Calculated properties

Experimentally, WO3 (P6/mmm) has a volume of 14.99 Å³/atom (diffraction).
Task: estimate the MACE-MPA-0 (machine-learned potential) result for h-tungstic oxide (space group P6/mmm, No. 191).
Answer: average volume per atom 15.7 Å^3/atom

In experiments on FeCl2 (R-3m), the volume is 21.91 Å³/atom (diffraction).
Task: estimate the rev-vdW-DF2 result for 1T-iron(II) chloride.
Answer: average volume per atom 20.3 Å^3/atom

Task: estimate the PBE+D3(BJ) result for SnPtSe4 (space group P2/m).
Answer: average volume per atom 22.5 Å^3/atom

Experimentally, Sb2Te3 (R-3m) has a volume of 31.24 Å³/atom (diffraction).
Q: What does PBE+D3(BJ) give for Sb2Te3 (space group R-3m)?
A: The average volume per atom is 31.2 Å^3/atom.

Q: What does PET-OMAD-S (machine-learned potential) give for Ga2 In1 N8 Sc4 Y1 (space group C222, No. 21)?
A: The average volume per atom is 11.4 Å^3/atom.

Q: What does r2SCAN meta-GGA give for Cs3Rb5O4 (space group Cm) (remark: doubtful: it relaxed to a cell whose proportions differ from the given one's by over 8%)?
A: The average volume per atom is 31.2 Å^3/atom.

Experimentally, TiO2 (I41/amd) has a volume of 12.01 Å³/atom (diffraction).
Task: estimate the DFT (PBEsol) result for anatase titania.
Answer: average volume per atom 11.3 Å^3/atom

Q: What does r2SCAN meta-GGA give for ordered Zn₀.₂₅Cd₀.₇₅O (space group P-43m, No. 215)?
A: The average volume per atom is 15.2 Å^3/atom.

Q: What does SevenNet-0 (machine-learned potential) give for Ge4 Hf1 Si4 V3 (space group C222, No. 21)?
A: The average volume per atom is 14.6 Å^3/atom.

Task: estimate the GFN1-xTB (tight binding) result for InAl₃Ga₂As₆ (indium aluminum gallium arsenide) (space group P3m1, No. 156).
Answer: average volume per atom 22.9 Å^3/atom

Task: estimate the PET-OMAD-S (machine-learned potential) result for Pb5Se3Te2 (space group C2/m).
Answer: average volume per atom 30.4 Å^3/atom

As measured, BeO (P42/mnm) has a volume of 6.97 Å³/atom (diffraction).
Task: estimate the SevenNet-l3i5+D3(BJ) (machine-learned potential) result for BeO (space group P42/mnm).
Answer: average volume per atom 7.1 Å^3/atom

Q: What does MACE-MPA-0 (machine-learned potential) give for HfTiSn₂O₈ (hafnium titanium tin oxide) (space group P3m1, No. 156)?
A: The average volume per atom is 28.8 Å^3/atom.

Q: What does PET-OMat-S (machine-learned potential) give for monoclinic cobalt monogermanide?
A: The average volume per atom is 13.4 Å^3/atom.

Q: What does revPBE give for CsKBi₂O₆ (cesium potassium bismuth oxide) (space group Fm-3m, No. 225)?
A: The average volume per atom is 17.1 Å^3/atom.

Task: estimate the PET-MAD-S 1.6 (machine-learned potential) result for MgSb2 (space group P21/m) (remark: doubtful: it relaxed to a cell whose proportions differ from the given one's by over 8%).
Answer: average volume per atom 30.4 Å^3/atom

Q: What does DFT (PBEsol) give for Co3NiSi4 (space group R3)?
A: The average volume per atom is 10.7 Å^3/atom.

In experiments on Li (P63/mmc), the volume is 21.34 Å³/atom (78 K, diffraction).
Task: estimate the r2SCAN meta-GGA result for hcp metallic lithium (space group P6₃/mmc, No. 194).
Answer: average volume per atom 21.1 Å^3/atom

Task: estimate the DFT (PBE) result for Sc₅InN₆ (scandium indium nitride) (space group Cmmm, No. 65).
Answer: average volume per atom 11.8 Å^3/atom

Q: What does r2SCAN meta-GGA give for HfZr₂TiO₈ (hafnium zirconium titanium oxide) (space group I-4, No. 82)?
A: The average volume per atom is 11.0 Å^3/atom.

In experiments on MgO (Fm-3m), the volume is 9.34 Å³/atom (diffraction).
Q: What does DFT (PBE) give for MgO (space group Pm-3n)?
A: The average volume per atom is 14.9 Å^3/atom.

Task: estimate the DFT (PBEsol) result for La₂Zn intermetallic (space group I4/mcm, No. 140).
Answer: average volume per atom 27.0 Å^3/atom

Q: What does DFT (PBEsol) give for ordered Ba₀.₅Sr₀.₅Pb₃ (space group Fm-3m, No. 225)?
A: The average volume per atom is 30.9 Å^3/atom.

Measurements on CdGeP2 (I-42d) find a volume of 22.15 Å³/atom (diffraction).
Task: estimate the DFT (PBE) result for chalcopyrite cadmium germanium phosphide (space group I-42d, No. 122).
Answer: average volume per atom 23.1 Å^3/atom

Q: What does optB88-vdW give for Bi3 S2 Sb1 Se3 Te1 (space group Cm, No. 8)?
A: The average volume per atom is 29.8 Å^3/atom.

In experiments on InI (Cmcm), the volume is 37.20 Å³/atom (diffraction).
Task: estimate the r2SCAN meta-GGA result for InI (indium(I) iodide) (space group Cmcm, No. 63).
Answer: average volume per atom 37.9 Å^3/atom

Task: estimate the PET-OMat-S (machine-learned potential) result for ilmenite-type zinc metatitanate.
Answer: average volume per atom 10.7 Å^3/atom

In experiments on Ni (Fm-3m), the volume is 10.94 Å³/atom (293 K, diffraction).
Q: What does EAM (force field) give for hcp Ni (space group P63/mmc)?
A: The average volume per atom is 11.0 Å^3/atom.

Q: What does MACE-MPA-0 (machine-learned potential) give for BaSr₂Zr₃O₉ (barium strontium zirconium oxide) (space group P-3m1, No. 164)?
A: The average volume per atom is 15.0 Å^3/atom.

Q: What does DFT (PBE) give for ordered Ni₃Ge₀.₅Si₀.₅ (space group P4/mmm, No. 123)?
A: The average volume per atom is 11.1 Å^3/atom.

Experiment gives Co (P63/mmc) a volume of 11.08 Å³/atom (diffraction).
Task: estimate the PET-OMat-S (machine-learned potential) result for hcp cobalt (space group P6₃/mmc, No. 194).
Answer: average volume per atom 10.8 Å^3/atom

Task: estimate the GFN1-xTB (tight binding) result for ordered Sn₀.₁₂₅Ge₀.₂₅Si₀.₆₂₅ (space group Amm2, No. 38).
Answer: average volume per atom 23.5 Å^3/atom